Compound; Space group; System; Theory; Result; experimental value
CuCd2InSe4; Cm; -; r2SCAN+rVV10; V/N 26.2 Å³ per atom; -
Zr3Ti2Si3; Pnma; -; r²SCAN; formation energy from the elements -0.75 eV atom⁻¹; -
Sb4Se3S3; Pmc21; -; r2SCAN+rVV10; "rigidity modulus 16 GPa; Young's modulus (Y) 42 GPa"; -
Sr2MnSbO6; I4/m; -; r2SCAN+U; magnetic moment 0.40 μ_B/atom; -
Rb3YIrO6; R-3c; -; r²SCAN; K0 52 GPa; -
mercury indium selenide (HgIn2Se4); I-42m; -; r2SCAN+rVV10; calculated energy gap 0.91 eV; HgIn2Se4 (I-4): band gap 1.58 eV (experimental column of Table 2)
Pb3MgSe4; R-3m; -; r2SCAN+rVV10; "crystal density 7.45 g/cm^3; energy relative to the most stable decomposition products 37 meV atom⁻¹; cohesive energy per atom 3.57 eV atom⁻¹"; -
BiV3O9; C2221; (0 1 0)-oriented surface; r²SCAN; E_surf 0.25 J m⁻²; -
Sr3BSbN2; Pnma; neutral missing N atom (VN), under nitrogen-rich conditions; r2SCAN+rVV10; E_f 3.39 eV; -
hcp copper; -; spin-unpolarized; r²SCAN; "crystal density 9.24 g/cm^3; cohesive energy per atom 3.88 eV atom⁻¹; total density of states (TDOS) at EF 0.312 per eV per atom"; Cu (Fm-3m): density 8.96 g/cm³ (at STP), cohesive energy 3.5 eV per atom (0 K)
CsCaSb; P4/nmm; -; HSE06+D3; magnetic moment 0.00 μ_B/atom; -
tetragonal calcium metasilicate perovskite; I4/mcm; -; G0W0 from r2SCAN, before the exciton; calculated Eg (G0W0, no excitonic correction) 7.25 eV; -
Ir7Cu; Fm-3m; -; r²SCAN; "crystal density 20.91 g/cm^3; energy relative to the most stable decomposition products 79 meV atom⁻¹; cohesive energy per atom 6.64 eV atom⁻¹; total density of states (TDOS) at EF 1.18 per eV per atom"; -
CsPd2Te3; R-3m; (0001)-oriented surface; r2SCAN+rVV10; E_surf 0.19 J m⁻²; -
HfNi; Pnma; -; r²SCAN; average vacancy-set energy 2.20 eV; -
GaZr3N2; P63/mmc; -; r²SCAN; formation energy from the elements -1.48 eV atom⁻¹; -